Calculations on CsAgTe$_{2}$ (C2/m) with HSE yield a calculated band gap E$_{g}$ of 0.88 eV.
Calculations on La$_{3}$Pt$_{8}$Ga$_{3}$ (C2/m) with r²SCAN yield a calculated band gap E$_{g}$ of 0.00 eV.
With HSE, we obtain for Li$_{6}$Mn$_{2}$O$_{7}$ (P-1) a calculated band gap E$_{g}$ of 3.74 eV.
As measured, MgTe (P63mc) has a band gap of 3.49 eV (β, wurtzite, direct). Calculations on wurtzite MgTe (P6$_{3}$mc) with HSE yield a calculated band gap E$_{g}$ of 3.36 eV.
Calculations on TaNb2Mo2 (I4/mmm) with r²SCAN yield a calculated band gap E$_{g}$ of 0.00 eV.
With DD-RSH-CAM with spin-orbit coupling, we obtain for MgZn$_{7}$Se$_{8}$ (F-43m) a calculated band gap E$_{g}$ of 3.02 eV.
With r²SCAN, we obtain for CaSm2FeS5 (I4/mcm) (remark: 4f levels left out) a calculated band gap E$_{g}$ of 0.00 eV.
Calculations on Ba$_{2}$Sr(BO$_{3}$)$_{2}$ (C2/m) with HSE yield a calculated band gap E$_{g}$ of 5.33 eV.
Experiment gives InTe (P63/mmc) a band gap of 1.8 eV (film, 2 layers, scanning tunnelling spectroscopy). Calculations on InTe (P6$_{3}$/mmc) with HSE06+D3 yield a calculated band gap E$_{g}$ of 0.81 eV.
With r2SCANh, we obtain for Ag$_{8}$Ge$_{4}$OSe$_{4}$S$_{7}$ (P1) a calculated band gap E$_{g}$ of 1.50 eV.
Calculations on KSrP (Pnma) with HSE yield a calculated band gap E$_{g}$ of 2.18 eV.
Calculations on SrCa$_{2}$P$_{2}$ (P-3m1) with an optimally tuned hybrid with spin-orbit coupling yield a calculated band gap E$_{g}$ of 2.73 eV.
Calculations on BaGeN$_{2}$ (Pbca) with HSE yield a calculated band gap E$_{g}$ of 3.79 eV.
In experiments on PdS2 (Pbca), the band gap is 0.8 eV (powder, upper end of quoted experimental range 0.7-0.8 eV). With HSE, we obtain for orthorhombic PdS$_{2}$ (Pbca) a calculated band gap E$_{g}$ of 0.86 eV.
With HSE, we obtain for Ga$_{2}$GeO$_{4}$(OH)$_{2}$ (Pna2$_{1}$) a calculated band gap E$_{g}$ of 4.86 eV.
Measurements on K3AgSn3Se8 (P4/nbm) find a band gap of 1.8 eV. Calculations on K$_{3}$AgSn$_{3}$Se$_{8}$ (P4/nbm) with HSE yield a calculated band gap E$_{g}$ of 2.04 eV.